Crystal & Space group & Case & Method & Remark & Result & expt. \\
\hline
Ruddlesden–Popper Ba₃Zr₂O₇ & - & - & SevenNet-0 (machine-learned potential) & - & K0 116 GPa & - \\
MgZn₅O₆ & P3m1 & +1.5% uniaxial strain parallel to [1-100] & PBEsol & - & E_strained − E_unstrained 0.948 meV/atom; uniaxial normal stress (compression negative) 1.794 GPa & - \\
HfZrSi2O8 & P2 & on the lattice of HfTiSi2O8 & PBE0 & - & calculated smallest valence-to-conduction band gap at the same k-point 6.640 eV & - \\
rock-salt ZrC & Fm-3m & - & PBEsol & - & atomic volume 12.7 Å^3/atom & volume 12.98 Å³/atom (298 K, diffraction) \\
Zn4SeO7 & F-43m & on the lattice of Zn4TeO7 & LDA & - & mean nearest-neighbor separation 1.880 angstrom; mean bond length between the Se site and its 6 nearest neighbours 1.896 angstrom & - \\
PbWS₂Se₂ & P2/m & - & LDA (VWN) & doubtful & D(E) averaged from about 0.2 eV below to about 0.2 eV above EF 0.336 states/eV per atom & - \\
Zn₃SeTe₂ & P3m1 & - & PET-OMat-S+D3(BJ) (machine-learned potential) & - & ΔEf -0.46 eV atom⁻¹ & - \\
ordered Mg₀.₅Zn₀.₅O & P3m1 & -2% uniaxial strain parallel to [0001] & rigid-ion Morse (force field) & without LO-TO splitting & top zone-centre optical mode 636 cm^-1 & - \\
Zn₂NI & P3m1 & - & PET-OMAD-S+D3(BJ) (machine-learned potential) & - & ΔEf -0.10 eV atom⁻¹ & - \\
HfSnO₄ & Cmmm & +2% biaxial strain parallel to (001) & PBE & - & atomic volume 13.1 Å^3/atom & - \\
Co5Ge2Si3 & P4/mmm & - & r2SCAN & - & D(E) averaged from about 0.2 eV below to about 0.2 eV above EF 0.314 states/eV per atom; spin polarization near the Fermi level -12.75 %; largest single-site spin moment (m_max) 0.894 μB & - \\
ordered Cd₀.₂₅Zn₀.₇₅S & P3m1 & +2.25% shear deformation between [0001] and [11-20] & revPBE+D3(BJ) & - & harmonic mean of the directional hole effective masses 0.507 m0 & - \\
ordered Sn₀.₅Si₀.₅O₂ & Pmn2₁ & +1.2% biaxial strain parallel to (001) & rigid-ion Morse (force field) & - & atomic volume 10.3 Å^3/atom & - \\
ordered In₀.₅GaAl₀.₅S₃ & R3 & - & PBEsol & - & average electron effective mass 0.11 m0 & - \\
Hf₅CN₄ & R-3m & - & LDA & - & D(E) averaged from about 0.2 eV below to about 0.2 eV above EF 0.277 states/eV per atom & - \\
Zr₄Al₂CO & P-3m1 & - & MACE-MPA-0 (machine-learned potential) & - & atomic volume 16.8 Å^3/atom & - \\